Simulation summary

Q: What does GGA-PBEsol give for a Si_{Ru}[0] center (14-fold site) in Ru5Si3 (P6_3/mcm) (32-atom cell, Ru-rich)?
A: The ΔE_f is 1.72 eV.

Task: estimate the HSE12 result for the (10-10) surface of KFeMo2O8 (P-3m1) (4.9 Å film).
Answer: net magnetic moment μ 0.42 μB per atom

Task: estimate the PET-MAD-S 1.6 (machine-learned potential) result for Ti4Al3 (P6_3/m).
Answer: B_0 98 GPa

Task: estimate the mBEEF result for Lu4Sc2IrO12 (P1).
Answer: maximum local spin moment 1.579 Bohr magnetons

Q: What does r2SCAN meta-GGA give for NbSn3S7Se (P3m1)?
A: The DOS within ~0.4 eV of E_F is 0.185 states/eV per atom.

Task: estimate the r2SCAN+rVV10 result for LaYRuPd (F-43m).
Answer: DOS within ~0.4 eV of E_F 0.507 states/eV per atom

Task: estimate the HSE06 hybrid DFT result for a (0001)-cut slab of NbAu4 (about 12 Å thick ({111} on the underlying cubic axes)).
Answer: vacuum work function 4.83 eV

Q: What does HSE12 give for Zn substituting for Pd (next to 2 In and 10 Pd) in Pd5In (R32) (1 in 20) (remark: doubtful)?
A: The DOS within ~0.4 eV of E_F is 0.306 states/eV per atom.

Q: What does SCAN give for KO3I (100) (P2_1/m) (8.3 Å film)?
A: The electron affinity is 2.74 eV.

Q: What does HSE06+D3(BJ) give for a W_{Mo}[0] center in ordered W0.5Mo0.5S0.5Se1.5 (P2_1/m) (24-atom cell, from the pure elements) (remark: doubtful: it includes the strain energy of another functional's geometry)?
A: The ΔE_f is 0.31 eV.

Q: What does MS1 give for a V_{Sc}[0] center (site 2 of 4) in Y2Sc4InN7 (Imm2) (28-atom cell) (remark: doubtful: the moment doesn't fit the electron count, so bands are partly filled on this k-mesh)?
A: The total magnetic moment per cell is 2.764 Bohr magnetons and the maximum local spin moment is 0.385 Bohr magnetons.

Task: estimate the HSE06 hybrid DFT result for an As_{Si}[0] center in TaVSi2As2 (P4mm) (24-atom cell, from the pure elements) (remark: doubtful: it includes the strain energy of another functional's geometry).
Answer: ΔE_f 0.79 eV

Task: estimate the GGA-PBEsol result for the (001) surface of rutile TiO2 (P42/mnm) (5.9 Å film).
Answer: ionization potential (IP) 6.85 eV
As measured, it has an ionisation energy of 7.57 eV (single crystal, (001) face, UPS work function plus XPS valence-band edge).

Q: What does r2SCAN meta-GGA give for Cu2AsSe2S (010) (Cmc2_1) (7.3 Å film)?
A: The E_surf is 0.12 J/m².

Q: What does GGA-PBEsol give for a V_{Cu}[0] center in Ag7Cu (I4/mmm) (32-atom cell)?
A: The DOS within ~0.4 eV of E_F is 0.280 states/eV per atom.

Q: What does GGA-PBEsol give for W2Rh3Zn (110) (P4/mmm) (7.8 Å film)?
A: The calculated band gap is 0.00 eV.